DFT results

formula, space group, case, functional, remark, result, experiment
GaInSc2O6, P-3m1, external pressure of 3 GPa, DFT-HSE06, -, volume change -1.650 %, -
Sn3AlPd2, Pn-3m, -, vdW-DF-cx, doubtful: it includes the strain energy of another functional's geometry, formation enthalpy -0.38 eV per atom, -
Ru4NiPdAl4, Amm2, "-1.5% uniaxial strain along [001], other dimensions held", DFT-r2SCAN, without LO-TO splitting, highest-frequency Γ mode without LO–TO splitting 376 cm⁻¹, -
B2AsN, P-4m2, -, vdW-DF3-opt2, -, mixing enthalpy with respect to F-43m BN and F-43m BAs 718.9 meV per atom, -
NH4At, Imm2, +2% isotropic strain within the (001) plane, N12, -, average volume per atom 18.5 Å³ per atom, -
Zn3MgS2Se2, Amm2, -, DD-PBE0, -, calculated E_gap 3.08 eV, -
Ga2InN2As, Imm2, -0.75% isotropic strain within the (001) plane, DFT-HSE06, -, calculated E_gap 0.00 eV, -
K2NiF4-type ZrBa2O4, -, -, DFT-PBEsol, -, frequency of the lowest Γ-point optical mode (negative values denote imaginary frequencies) 77.88 cm⁻¹, -
Th2N2Se, P-3m1, [1-100] axis strained uniaxially by +2%, PBEsol+SOC, -, E_strain 3.596 meV per atom; uniaxial tensile stress (negative in compression) 2.964 GPa, -
K2CsBr3, Immm, external pressure of 6 GPa, TASK, -, calculated Eg^dir 7.098 eV, -
Au4Tl2KRbTe4, C2/m, -, DFT-r2SCAN, -, ω_max(Γ) of the simulation cell 148.9 cm⁻¹; mixing enthalpy with respect to P-3m1 KTlAu2Te2 and P-3m1 RbTlAu2Te2 1.561 meV per atom, -
SiP, P-3m1, +2% biaxial strain in the (0001) plane, PET-OMat-S+D3(BJ) (machine-learned potential), -, average volume per atom 19.4 Å³ per atom, "unstrained SiP (Cmc21): volume = 20.64 Å³/atom (293 K, diffraction)"
LaRuCuB2, I-4m2, -, DFT-r2SCAN, -, average volume per atom 14.7 Å³ per atom, -
Ru2SrGeAs, I4mm, -, DFT-r2SCAN, -, density of states N(E) averaged over approximately EF ± 0.4 eV 0.465 states/eV per atom, -
Pb2GeSn, Pmm2, at 3 GPa, DFT-HSE06, -, density of states N(E) averaged over approximately EF ± 0.2 eV 0.153 states/eV per atom, -
Zr3La, P4/mmm, -, PET-OMat-S (machine-learned potential), -, "second-order elastic constant C44 29.42 GPa; Poisson's ratio from the Hill-averaged bulk and shear moduli 0.322; speed of sound (longitudinal, polycrystalline) 3.673 km/s; polycrystalline transverse sound velocity 1.882 km/s; Debye temperature from elastic constants 212.2 K", -
Cu2RhMg, I4/mmm, -, HISS+SOC, -, calculated E_gap 0.00 eV, -
YLa2Mg, I-4m2, -, HISS, -, average volume per atom 33.9 Å³ per atom, -
Zn2PdLaCa, Imm2, +1.2% isotropic strain within the (100) plane, r2SCAN+SOC, -, density of states N(E) averaged over approximately EF ± 0.2 eV 0.660 states/eV per atom; E_strain 1.980 meV per atom; ⟨σ∥⟩ (tension positive) 1.133 GPa, -
MgGeN2 (magnesium germanium nitride), R3m, -, DFT-HSE06, -, calculated E_gap 1.47 eV, "MgGeN2 (Pna21): band gap = 4.28 eV (film, optical transmittance)"
Ga5InP5Sb, P3m1, "biaxially strained by +2.4% in the (0001) plane, cell otherwise fixed", rev-vdW-DF2, -, calculated E_gap 0.00 eV, -
Ni2Mo, Fd-3m, -, DFT-PBEsol, doubtful: two programs disagree under PBEsol, direction-averaged ωp 2.317 eV; direction-averaged ρλ 12.91 10⁻¹⁶ Ω m², -
CaYAg2Ga4, Amm2, -, DFT-HSE06, doubtful: it includes the strain energy of another functional's geometry, formation enthalpy -0.46 eV per atom, -
BaSrCdTeO6, Cm, on the lattice of BaSrZnTeO6, DFT-r2SCAN, without LO-TO splitting, highest-frequency Γ mode without LO–TO splitting 808 cm⁻¹, -